Simulation summary

Formula & Space group & System & Functional & Remark & Result & experiment \\
\hline
Cd4Br3Cl5 & Pm & - & HSEsol & - & calculated minimum direct band gap 4.30 eV; density 4.20 g/cm³; formation energy with respect to competing phases 2 meV per atom & - \\
AlEuTeO6 & P312 & - & r²SCAN & the magnetic order is undecided & largest site-resolved magnetic moment 5.97 Bohr magnetons; μ_0M_s 0.63 T; magnetic energy difference ΔE = E_other − E_FM (lowest-energy other order) 1 meV per magnetic atom & - \\
MnF3 & C2/c & - & spin-polarised G0W0@HSE06 & - & energy of the lowest unoccupied d state relative to the CBM (G0W0 on HSE06) 0.00 eV & - \\
4H-MnSrO3 & - & element: Li & r2SCAN+U & - & mean binding energy of lithium atoms occupying interstitial voids 1.51 eV atom⁻¹; average Li intercalation voltage 1.51 V; volume expansion upon Li insertion 4.9 %; lithium uptake in atoms per formula unit 0.25; energy of the Li-filled structure relative to competing phases 46 meV per atom & - \\
Tc2NiO6 & P4_2/mnm & - & r2SCAN+U & the magnetic order is undecided & largest site-resolved magnetic moment 1.59 Bohr magnetons; μ_0M_s 0.25 T; absolute value of the spin polarization at E_F 100 %; magnetic energy difference ΔE = E_other − E_FM (lowest-energy other order) -120 meV per magnetic atom & - \\
trirutile MnSb2O6 & - & - & r2SCAN+rVV10 & - & net magnetization 0.0 Bohr magnetons per atom & MnSb2O6 (trigonal chiral layered, P321): saturation moment per atom = 0.5444 μB (powder, in a saturating field, 2.4 K, pulsed-field magnetisation) \\
Fe2AlO4 spinel & Fd-3m & - & r2SCAN+U & - & density 4.72 g/cm³; formation energy with respect to competing phases 62 meV per atom & - \\
Mn2TeO6 & P2_1/c & - & r2SCAN+U & - & density 5.71 g/cm³; formation energy with respect to competing phases 8 meV per atom & Mn2TeO6 (trirutile, P42/mnm): density = 5.72 g/cm³ (powder, X-ray density) \\
CsC2N3 & P1 & - & r2SCAN+rVV10 & - & atomic volume 18 Å³ per atom & - \\
Fe2BaKO3N & P-1 & - & r²SCAN & - & density 4.51 g/cm³; energy of cohesion 4.80 eV atom⁻¹ & - \\
SrAg2SiTe4 & I222 & - & r²SCAN & - & heat of formation -0.6 eV atom⁻¹ & - \\
vacancy-ordered double perovskite PbCs2Cl6 & Fm-3m & - & GGA-PBE & - & density 3.56 g/cm³; formation energy with respect to competing phases -18 meV per atom; energy of cohesion 2.83 eV atom⁻¹ & - \\
Mn2NaF6 & Pc & - & r2SCAN+U & the magnetic order is undecided & net magnetization 1.0 Bohr magnetons per atom & - \\
Ir6Zr5Ge6 & Im-3m & - & GGA-PBE & - & heat of formation -0.7 eV atom⁻¹ & - \\
ScBC & Pmmm & - & r²SCAN & - & heat of formation -0.6 eV atom⁻¹ & - \\
AgSrP & P6_3/mmc & element: Sr & PBEsol, harmonic & - & Sr RMS thermal displacement per Cartesian direction at 298 K from PBEsol 0.097 angstrom & - \\
ThRu2B2 & Fddd & - & r²SCAN & - & atomic volume 15 Å³ per atom & - \\
Nb2SeI6 & Cc & - & r2SCAN+rVV10 & - & atomic volume 37 Å³ per atom & - \\
RbClO4Ne & F-43m & - & HSE & - & calculated bandgap energy 7.7 eV & - \\
UBN2 & P2_1/m & - & r²SCAN & - & largest site-resolved magnetic moment 1.81 Bohr magnetons; μ_0M_s 0.00 T; absolute value of the spin polarization at E_F 0.0 %; magnetic energy difference ΔE = E_other − E_FM (lowest-energy other order) -18 meV per magnetic atom & - \\
SmAu4Sn2 & I4/mmm & - & r²SCAN & 4f moments left out & net magnetization 0.0 Bohr magnetons per atom & - \\
NbTlO3 & Ima2 & - & GGA-PBEsol & - & atomic volume 15 Å³ per atom & - \\
K3Cr4S8 & R-3m & - & GGA-PBE & - & density 3.11 g/cm³; formation energy with respect to competing phases 134 meV per atom; energy of cohesion 3.67 eV atom⁻¹; DOS(E_F) 0.50 per eV per atom & - \\
Rh2Ti & P6_422 & - & GGA-PBE & - & net magnetization 0.0 Bohr magnetons per atom & - \\